Measurements on BN (hexagonal (h-BN), P63/mmc) find a smallest direct gap of 6.4 eV (film, 300 K, photocurrent spectroscopy).
Task: estimate the rev-vdW-DF2 result for boron nitride in P6̄m2 (at 3 GPa).
Answer: calculated smallest direct gap 4.299 eV

Q: What does HSE06 give for TiAg in Pmma?
A: The lowest optical phonon at the zone centre (negative if imaginary) is 85.61 cm⁻¹.

Q: What does HSE06 give for Ta₂CuRuNi₂Ga₂ in C222?
A: The lowest optical phonon at the zone centre (negative if imaginary) is 53.63 cm⁻¹.

Task: estimate the r²SCAN result for Si₂C₃ in I4̄m2.
Answer: lowest optical phonon at the zone centre (negative if imaginary) 226.1 cm⁻¹, mean lattice thermal conductivity at 300 K 67.03 W/(m K), lattice thermal conductivity across the c axis at 300 K 72.91 W/(m K) and mean lattice thermal conductivity at 300 K with a single isotope of each element 71.36 W/(m K)

Q: What does PBEsol give for β-hafnium molybdate (-1% biaxial strain in the (001) plane)?
A: The static permittivity is 13.

Task: estimate the r²SCAN result for ordered Ga₀.₇₅Al₀.₂₅P₀.₅Sb₀.₅ in P3m1 (remark: without LO-TO splitting).
Answer: top optical phonon 419 cm-1

Q: What does HSE06 give for PdNiGe in P4/nmm (+1% uniaxial strain along [110])?
A: The calculated band gap is 0.0 eV.

Q: What does PET-MAD-S 1.6 (machine-learned potential) give for BaZnAlSi₂ in I4̄m2?
A: The energy of formation is -0.3 eV/atom.

Q: What does r2SCANh give for ZnIn₂SnN₄ in I4̄ (+2.25% shear strain between [100] and [001])?
A: The calculated smallest direct gap is 0.668 eV.

Q: What does HSE06 give for WRuAg₂ in Cmcm?
A: The energy of formation is 0.6 eV/atom.

Task: estimate the LDA+SOC result for Zr₃S₅Te in P3m1.
Answer: density of states within about 0.2 eV of the Fermi level 0.208 states/eV per atom

Q: What does PBEsol give for KGaSiS4 in I-4 (remark: doubtful)?
A: The mean electron mass is 1.36 m_e.

Task: estimate the HSE06 result for Al₂Ga₃N₃O₃ in Pmm2.
Answer: energy of formation -1.5 eV/atom

Task: estimate the HSE06 result for Hf₂Nb₂CN₃ in Pmmm.
Answer: density of states within about 0.2 eV of the Fermi level 0.304 states/eV per atom

Q: What does AM05 give for Pb₃S₂Se in C2/c (remark: doubtful: it includes the strain energy of another functional's geometry)?
A: The energy of formation is -0.5 eV/atom.

Task: estimate the r2SCAN+rVV10 result for zinc zirconate in R3̄.
Answer: mean electron mass 2.03 m_e